{"compound": "hexagonal ScInS₂", "space_group": "P6₃/mmc, hexagonal", "system": "(10-10)-plane biaxial strain: +1%", "method": "DFT-PBEsol", "remark": "doubtful", "average electron effective mass [m_0]": 0.39}
{"compound": "monoclinic Cu₄CdAl", "space_group": "C2/m, monoclinic", "method": "PET-OMAD-S (machine-learned potential)", "softest optical mode frequency at q = 0 (negative if unstable) [cm^-1]": 54.98}
{"compound": "tetragonal Hf₂Ti₂IrCu", "space_group": "P4/mmm, tetragonal", "method": "WC", "density of states within about 0.2 eV of the Fermi energy [states/eV per atom]": 0.486}
{"compound": "Ge5STe4", "space_group": "C2/m", "method": "PET-MAD-S 1.6 (machine-learned potential)", "ΔEf [eV atom⁻¹]": 0.0}
{"compound": "trigonal W₂CrSe₄Te₂", "space_group": "P3m1, trigonal", "system": "at 4 GPa", "method": "r2SCAN+rVV10", "mean atomic volume [Å³ per atom]": 21}
{"compound": "tetragonal Y₃Pd₂Al", "space_group": "P4/mmm, tetragonal", "method": "SG4", "mean atomic volume [Å³ per atom]": 22}
{"compound": "CsCl-type magnesium monoxide", "system": "at 8 GPa", "method": "DFT-HSE06", "a-axis length [angstrom]": 2.580, "D_calc [g cm⁻³]": 3.899, "average nearest-neighbor distance [angstrom]": 2.234, "shortest Mg–neighbor distance in the first coordination shell [angstrom]": 2.234, "d_max from Mg to its first coordination shell [angstrom]": 2.234, "ΔV/V0 [%]": -4.473, "experimental value": "MgO (magnesia, Fm-3m) at ambient pressure: density = 3.58 g/cm³"}
{"compound": "trigonal Ba₂PbTe₃", "space_group": "P-3m1, trigonal", "method": "DFT-HSE06", "mean atomic volume [Å³ per atom]": 41}
{"compound": "Mg4Pd3In", "space_group": "P4/mmm", "system": "+2.4% uniaxial strain along [001], other dimensions held", "method": "HLE17", "calculated energy band gap [eV]": 0.0}
{"compound": "tetragonal In₄NP₂As", "space_group": "I-42m, tetragonal", "method": "PET-OMat-S (machine-learned potential)", "vt (polycrystal) [km/s]": 2.449, "Debye temperature from elastic constants [K]": 281.5}
{"compound": "monoclinic Cu₈AgAu", "space_group": "P2/m, monoclinic", "method": "PET-OMat-S (machine-learned potential)", "ΔEf [eV atom⁻¹]": 0.1}
{"compound": "hexagonal strontium nickelate", "system": "at 9 GPa", "method": "DFT-r2SCAN", "harmonic mean of the directional hole effective masses [m_0]": 3.514, "median of the energy distribution of optical transitions [eV]": 3.529}
{"compound": "triclinic PbCd₃Se₂S₂", "space_group": "P1, triclinic", "system": "Cm site ordering, fraction of unlike pairs = 54%", "method": "rev-vdW-DF2", "remark": "doubtful: it includes the strain energy of another functional's geometry", "E − E(Cm order, 64% unlike pairs) [meV per atom]": 17.36}
{"compound": "monoclinic In₂Ga₂SSe₃", "space_group": "Pm, monoclinic", "system": "(001)-plane biaxial strain: -3.6%", "method": "DFT (LDA)", "calculated Eg^dir [eV]": 1.262}
{"compound": "cubic Li₃N (trilithium nitride)", "space_group": "Pm-3m, cubic", "method": "DFT-HSE06", "calculated Eg^dir [eV]": 2.651}
{"compound": "trigonal Ca₆SO₂Cl₆", "space_group": "P-31m, trigonal", "method": "r2SCAN+D3(BJ)", "ΔEf [eV atom⁻¹]": -2.8}
{"compound": "rhombohedral Ga₂Al₅As₄Sb₃", "space_group": "R3m, rhombohedral", "method": "DFT-HSE06", "calculated Eg^dir [eV]": 0.522}
{"compound": "trigonal Pd₂AuAgSn₄", "space_group": "P-3m1, trigonal", "method": "HSE12", "mean atomic volume [Å³ per atom]": 21}
{"compound": "Mg3Lu4Ga", "space_group": "P4/mmm", "method": "PET-OMAD-S (machine-learned potential)", "softest optical mode frequency at q = 0 (negative if unstable) [cm^-1]": 48.67}
{"compound": "Ba3SrNi2Sb2O12", "space_group": "P-4m2", "method": "r2SCAN+rVV10", "calculated energy band gap [eV]": 0.0}
{"compound": "Hf2ZrO", "space_group": "Cc", "method": "DFT-r2SCAN", "density of states within about 0.2 eV of the Fermi energy [states/eV per atom]": 0.304}
{"compound": "wolframite indium orthotantalate", "system": "(010)-plane biaxial strain: +2%", "method": "DFT-PBEsol", "median of the energy distribution of optical transitions [eV]": 6.972, "elastic strain energy [meV per atom]": 8.072, "average in-plane normal stress (+ tensile, − compressive) [GPa]": 5.548}
{"compound": "monoclinic RuBC", "space_group": "P2₁/m, monoclinic", "method": "DFT-PBEsol", "mean atomic volume [Å³ per atom]": 9}
{"compound": "hexagonal TiBi", "space_group": "P6₃/mmc, hexagonal", "system": "initially NiAs-type", "method": "optB88-vdW", "remark": "doubtful: it includes the strain energy of another functional's geometry", "energy relative to the CsCl-type phase [meV per atom]": -219.0}
{"compound": "tetragonal CaCoNiGe₂", "space_group": "I-4m2, tetragonal", "system": "(001)-plane biaxial strain: -3%, cell clamped out of plane", "method": "DFT-HSE06", "density of states within about 0.2 eV of the Fermi energy [states/eV per atom]": 0.347, "near-EF spin polarization [%]": 15.94, "largest local magnetic moment (spin contribution) [μB]": 1.463}
{"compound": "tetragonal MgGa₆Al", "space_group": "P4/mmm, tetragonal", "system": "at 10 GPa", "method": "DFT-r2SCAN", "D_calc [g cm⁻³]": 6.306, "ΔV/V0 [%]": -11.41}
{"compound": "tetragonal TiAg", "space_group": "I4₁/amd, tetragonal", "method": "RPA@PBEsol", "remark": "doubtful: it includes the strain energy of another functional's geometry", "relative energy vs. the P4/mmm polymorph [meV per atom]": 56.78}
{"compound": "monoclinic Ca₃MgO₁₂", "space_group": "C2, monoclinic", "method": "vdW-DF3-opt2", "harmonic mean of the directional hole effective masses [m_0]": 2.303}
{"compound": "WC-type vanadium(IV) carbide", "method": "WC", "mean atomic volume [Å³ per atom]": 9, "experimental value": "VC (Fm-3m): volume = 9.14 Å³/atom (diffraction)"}
{"compound": "trigonal Zr₄S₂Se₅Te", "space_group": "P3m1, trigonal", "system": "(0001)-plane biaxial strain: -0.5%", "method": "r2SCAN+D3(BJ)", "a-axis length [angstrom]": 3.756, "c-axis lattice parameter [angstrom]": 24.78, "D_calc [g cm⁻³]": 5.218, "average nearest-neighbor distance [angstrom]": 2.660, "shortest Te–neighbor distance in the first coordination shell [angstrom]": 2.895, "d_max from Te to its first coordination shell [angstrom]": 2.895}
{"compound": "Hf2Nb3MoC4", "space_group": "P3m1", "method": "DFT-HSE06", "remark": "doubtful: it includes the strain energy of another functional's geometry", "ΔEf [eV atom⁻¹]": -0.4}
{"compound": "triclinic InGaTeS₅", "space_group": "P1, triclinic", "method": "DFT-HSE06", "average electron effective mass [m_0]": 0.85}